Calculated properties

Crystal & Symmetry & Case & Functional & Remark & Result & lab value \\
\hline
Mo1 S4 Ta1 & P$\bar{6}$m2, no. 187 & Re$_{\mathrm{Mo}}$ center, 1 in 4 & vdW-DF-cx & - & substitutional energy 1.4 eV & - \\
ordered RuGe$_{0.25}$Si$_{0.75}$ & R3, no. 146 & Mn$_{\mathrm{Ru}}$ center (next to 1 Ge, 6 Ru and 6 Si), 6.25% Mn & DFT (PBE) & - & a 6.713 Å; c 8.328 Å; average distance from the impurity site to the 13 nearest atoms 2.699 Å; change in average atomic volume -0.680 % & - \\
α-cristobalite SiO2 & P41212 & (001) surface, 8.7 Å film & DFT (PBE) & - & calculated E$_{g}$ (direct) 3.621 eV & bulk SiO2 (P42/mnm): optical gap = 8.75 eV (single crystal, 290 K, optical absorption threshold) \\
C2 Mo1 Si1(11$\bar{2}$0) slab & R3m, no. 160 & 9.3 Å film & DFT (PBEsol) & doubtful: it includes the strain energy of another functional's geometry & surface energy 2.2 J m⁻² & - \\
I1 Li1(110) slab & Fm$\bar{3}$m, no. 225 & 8.4 Å film & DFT (PBEsol) & - & mean nearest-neighbour (NN) spacing 2.756 Å; vertical distance between the film's topmost and bottommost nuclei 6.554 Å; separation of the closest pair of atoms 2.726 Å & - \\
half-Heusler TiNiSn(110) slab & F$\bar{4}$3m, no. 216 & 4.1 Å film & MACE-MPA-0+D3(BJ) (machine-learned potential) & - & surface energy 2.0 J m⁻² & - \\
Mo1 Se1 Te1 & P$\bar{3}$m1, no. 164 & sheet, 2 layers & RPBE & - & electron effective mass 0.59 m0 & - \\
HfTiO4 & I-4m2 & (100) surface, 3.9 Å film & rSCAN & - & calculated E$_{g}$ (direct) 4.492 eV & - \\
As2 Nb1 & C2/m, no. 12 & - & DFT (PBE) & - & formation energy per atom -0.5 eV per atom & - \\
ordered Hf$_{0.75}$Zr$_{0.25}$O$_{2}$ & I$\bar{4}$2m, no. 121 & V$_{\mathrm{Hf}}^{0}$ center (site 2 of 2), 24-atom cell, from the pure elements & vdW-DF-cx & doubtful: it includes the strain energy of another functional's geometry & formation energy E$_{f}$ 16.7 eV & - \\
Nb$_{2}$CSn MAX phase & - & C$_{\mathrm{Sn}}^{0}$ center, 32-atom cell, from the pure elements & PET-OMat-S (machine-learned potential) & - & formation energy E$_{f}$ 3.1 eV & - \\
Cd2 N4 W1 Zn1 & Pc, no. 7 & - & DFT-LDA & - & m$_{h}$* (harmonic average over directions) 1.292 m0 & - \\
TaMoS2Se2 & P-6m2 & neutral S vacancy, 24-atom cell & PBE+D3(BJ) & - & mean outward displacement of first-shell atoms from the defect site 0.162 Å; maximum host-atom displacement Δr$_{max}$ 0.378 Å & - \\
defect chalcopyrite CdGa$_{2}$Te$_{4}$ & - & V$_{\mathrm{Cd}}^{0}$ center, 35-atom cell & RPBE & doubtful & net spin magnetisation per cell 0.000 Bohr magnetons & - \\
ordered Mg$_{0.5}$Cd$_{0.5}$I$_{2}$ & C2/m, no. 12 & - & PBE+D3(BJ) & doubtful & m$_{h}$* (harmonic average over directions) 0.804 m0 & - \\
Ag3 Cd1 & P6$_{3}$/mmc, no. 194 & - & DFT (PBE) & - & density of states within about 0.2 eV of the Fermi energy 0.224 states/eV per atom & - \\
ordered GaSe$_{0.5}$S$_{0.5}$ & - & S$_{\mathrm{Se}}^{0}$ center in a sheet, 36-atom cell & r2SCAN meta-GGA & doubtful & ionization energy 6.1 eV & - \\
Ag1 Cu7 O4 & P2/m, no. 10 & N$_{\mathrm{O}}$ center (4-fold site), 1 in 8 & DFT (PBE) & doubtful: it includes the strain energy of another functional's geometry & substitutional energy 2.3 eV & - \\
ordered W$_{0.5}$Mo$_{0.5}$N & P6$_{3}$/mmc, no. 194 & V$_{\mathrm{N}}^{0}$ center, 32-atom cell & DFT (PBEsol) & - & mean outward displacement of first-shell atoms from the defect site -0.018 Å; maximum host-atom displacement Δr$_{max}$ 0.028 Å & - \\
Bi2 Ge1 Sb2 Te7 & P3m1, no. 156 & Te$_{\mathrm{Bi}}^{0}$ center (site 2 of 2), 36-atom cell, from the pure elements & rVV10 & - & formation energy E$_{f}$ 1.3 eV & - \\
C2 Mn1 Nb4 S4 & P2/m, no. 10 & Br$_{\mathrm{S}}$ center (4-fold site), 25% Br & HSE06 hybrid DFT & - & net spin magnetisation per cell 4.812 Bohr magnetons; largest single-site spin moment (m$_{max}$) 4.307 Bohr magnetons & - \\
Nb1 P1(110) slab & I4$_{1}$md, no. 109 & 3.5 Å film & HSE06 hybrid DFT & - & electron work function 4.2 eV & - \\
LuN & Fm-3m & - & HSE06 hybrid DFT & - & calculated E$_{g}$ (direct) 1.687 eV & smallest direct gap = 1.6 eV (optical interband edge) \\
As2 S6 Zr1 & P4$_{2}$/m, no. 84 & - & DFT (PBE) & doubtful & ε(0) 14 & - \\